Simulation summary

[r2SCAN] CaSnN2 (Pna21): bulk modulus = 102 GPa
[r2SCAN] MgCoSn₄ (I4/mcm): bulk modulus = 64 GPa
[r2SCAN] Mn₃CoP₂ (Pmc2₁): bulk modulus = 167 GPa
[r2SCAN] Nb₃As (P4₂/n): bulk modulus = 192 GPa
[r2SCAN] CaYPd₄In₂ (P6̄m2): bulk modulus = 87 GPa
[r2SCAN] MnSi (P2₁/c): bulk modulus = 184 GPa; vs measured: MnSi (P213): bulk modulus = 164 GPa
[r²SCAN+U] SrV(BO₃)₂ (P1̄): bulk modulus = 119 GPa
[r2SCAN] Cs₃Re₄O₄(PO₄)₃ (P4̄3m): bulk modulus = 66 GPa
[r²SCAN+rVV10] UO₂(C₂O₄)·3H₂O (P2₁/c): bulk modulus = 14 GPa
[r²SCAN+rVV10] hydrohalite (NaCl·2H₂O): bulk modulus = 23 GPa
[r²SCAN+rVV10] BiPaS4 (C2/m): bulk modulus = 31 GPa
[r2SCAN] Zr₃NiAl₂N (Fd3̄m): bulk modulus = 162 GPa
[r2SCAN] Zr₃Ti₃NiAs₂ (P6̄2m): bulk modulus = 140 GPa
[r2SCAN] LaIr₂P (Cmcm): bulk modulus = 180 GPa
[r²SCAN+U] orthorhombic CaVO3 (Pnma): bulk modulus = 186 GPa
[r2SCAN] HfZr3C4 (Pm-3m): bulk modulus = 234 GPa
[r2SCAN] Sr2ScTaS6 (P21/c): bulk modulus = 76 GPa
[r2SCAN] NiSbAs (Pmn2₁): bulk modulus = 108 GPa
[r2SCAN] Pd₃Ag (Cmmm): bulk modulus = 160 GPa
[r2SCAN] Zr₆Rh₁₆Si₇ (Fm3̄m): bulk modulus = 228 GPa
[r2SCAN] YMn4Ga8 (I4/mmm): bulk modulus = 78 GPa
[r2SCAN] SrRh₂(SeO₃)₄ (P2/m): bulk modulus = 65 GPa
[r²SCAN+rVV10] Ba₂P₇Cl (P2₁/m): bulk modulus = 34 GPa
[r²SCAN+rVV10] Ca₄As₂Te (Fd3̄m): bulk modulus = 36 GPa
[r2SCAN] BaIr₄S₈ (C2/m): bulk modulus = 118 GPa
[r²SCAN+rVV10] C40H24F4N2O8Rh2 (P-1): bulk modulus = 10 GPa
[r2SCAN] ordered Hf₀.₅Ti₀.₅O₂ (P1̄): bulk modulus = 183 GPa; vs measured: Hf0.5Ti0.5O2 (columbite-type (alpha-PbO2), disordered cations, Pbcn): bulk modulus = 147 GPa (ceramic, 300 K, high-pressure x-ray diffraction)
[r²SCAN+rVV10] Cd₂SnSiAs₄ (I4̄2m): bulk modulus = 63 GPa
[r2SCAN] Ta₄Nb₅Pd₂ (P1̄): bulk modulus = 189 GPa
[r2SCAN] Ir9In5B4 (P-62m): bulk modulus = 196 GPa
[r2SCAN] UReB3 (P63/mmc): bulk modulus = 250 GPa
[r2SCAN] Co₄Pt₅ (I4/mmm): bulk modulus = 223 GPa